Computed values

Calculations on SnTiSr₂O₆ (P4/mmm) with DFT-HSE06 yield a computed band gap of 3.29 eV.
Calculations on Zn2SeTe (C2/m) with DFT (LDA) yield a density of states within about 0.2 eV of the Fermi level of 0.280 states/eV per atom.
Measurements on Au2P3 (C2/m) at ambient pressure find a volume of 18.77 Å³/atom (diffraction). With DFT-PBE, we obtain for Au₂P₃ (C2/m) (at 6 GPa) a volume of 18.3 Å³ per atom.
With DFT (LDA), we obtain for Ga₈CuY₂ (P4/mmm) (-0.5% uniaxial strain along [100]) a density of states within about 0.4 eV of the Fermi level of 0.372 states/eV per atom.
Calculations on AlBN₂ (P3̄m1) (at 2 GPa) with SevenNet-0+D3(BJ) (machine-learned potential) yield a volume of 10.7 Å³ per atom.
With PET-OMAD-S (machine-learned potential), we obtain for TiSi (Cmmm) (-1.2% biaxial strain in the (100) plane) (remark: without LO-TO splitting) a highest zone-center phonon of 378 cm⁻¹.
With DFT (LDA), we obtain for Sn₂SiGeTe₈ (Pmmm) a density of states within about 0.4 eV of the Fermi level of 0.820 states/eV per atom.
With PBE+D3, we obtain for Li5AsO (F-43m) a computed smallest direct gap of 0.473 eV.
With DFT-PBEsol, we obtain for TaAs (I4₁md) (+0.8% biaxial strain in the (001) plane) a lowest optical phonon at the zone centre (negative if imaginary) of 124.0 cm⁻¹.
With DFT-PBE, we obtain for Pt2Al3 (P-3m1) a lowest optical phonon at the zone centre (negative if imaginary) of 103.9 cm⁻¹.
Calculations on Al₂ScBiO₆ (I4̄2m) with PBEsol0 yield a computed band gap of 4.44 eV.
With CHGNet 0.3.0 (machine-learned potential), we obtain for Cd₄Se₃S (P4̄3m) (+0.5% biaxial strain in the (001) plane) an energy relative to the unstrained cell of 0.038 meV/atom and a mean in-plane stress, positive in tension of 0.058 GPa.
Calculations on Li9P2N (R-3m) (-1.5% biaxial strain in the (10-10) plane) with HSE06@PBE yield a computed smallest direct gap of 2.323 eV.
With DFT-r2SCAN, we obtain for a 2D form of SnPbO₂ (-1.5% uniaxial strain along a shortest lattice vector) an energy relative to the unstrained cell of 0.060 meV/atom and a uniaxial stress, positive in tension of -0.030 N/m.
Calculations on VMoN2 (R-3m) with DFT-PBEsol yield a density of 7.909 g/cm³, a mean distance to the nearest neighbour of 2.069 Å, a lattice constant a of 2.914 Å, a lattice constant c of 14.99 Å and a mean distance from the V site to its 6 nearest neighbours of 2.041 Å.
With PBE+U, we obtain for Sn₇Eu₂Li (P4̄m2) a volume of 30.2 Å³ per atom.
Calculations on NbZrBaKO₆ (F4̄3m) with SCAN yield a computed smallest direct gap of 2.856 eV.
Calculations on Sn₂SSeTe₂ (P3m1) with PBE+D3(BJ) yield a density of states within about 0.4 eV of the Fermi level of 0.408 states/eV per atom.
Calculations on AlInAsSb (Pmm2) with DFT-PBEsol yield a volume of 28.5 Å³ per atom.
With RPBE, we obtain for Cr2PAs (P-6m2) a density of states within about 0.2 eV of the Fermi level of 0.592 states/eV per atom, a mean Fermi velocity of 4.008 10⁵ m/s, a spin polarisation near the Fermi level of 26.03 % and a largest spin moment on one atom of 2.533 μB.
Calculations on Sb₂AlP₃ (P3̄m1) with PET-OMat-S (machine-learned potential) yield an elastic constant C44 of 55.67 GPa, a Poisson's ratio (Hill average) of 0.278, a longitudinal speed of sound in a polycrystal of 5.299 km/s, a transverse speed of sound in a polycrystal of 2.937 km/s and an elastic Debye temperature of 357.0 K.
Calculations on Al₃NiCoIr (P4mm) with PET-OMat-S (machine-learned potential) yield a bulk modulus of 183 GPa.
With PW91, we obtain for In₃Cu₇ (C2) (+1% uniaxial strain along [010]) a density of states within about 0.2 eV of the Fermi level of 0.268 states/eV per atom.
Calculations on Sc₂GeSnO₇ (Cm) with DFT-PBEsol yield a volume of 13.3 Å³ per atom.